compound	symmetry	case	theory	theoretical bandgap energy [eV]	measured
monoclinic VTi2HfSi8	Pm, No. 6	-	r²SCAN	0.0	-
cubic TiHfBiLiO6	F-43m, No. 216	pressurized to 9 GPa	HSEsol	2.5	-
rhombohedral ordered Sc0.5Ga0.5N	R-3m, No. 166	ε_[0001] = -1.5%, uniaxial	GGA-PBE	1.4	-
ZnSiN2	P3m1	+2.25% biaxial strain in the (0001) plane, other dimensions held	GW (G0W0 from PBE)	1.2	-
orthorhombic ordered GaSe0.5S0.5	Pmn2_1, No. 31	pressurized to 2 GPa	LDA	1.5	-
NaYGe2O6	P4/mmm	at 16 GPa	HSE06@PBE	3.7	-
monoclinic Sn2CuAg5	Pm, No. 6	ε_[100] = -0.5%, uniaxial	r²SCAN	0.0	-
rutile-type SiO2	-	ε_[100] = -3%, uniaxial	GW (G0W0 from PBE)	8.1	unstrained SiO2 (P42/mnm): optical gap = 8.75 eV (single crystal, 290 K, optical absorption threshold)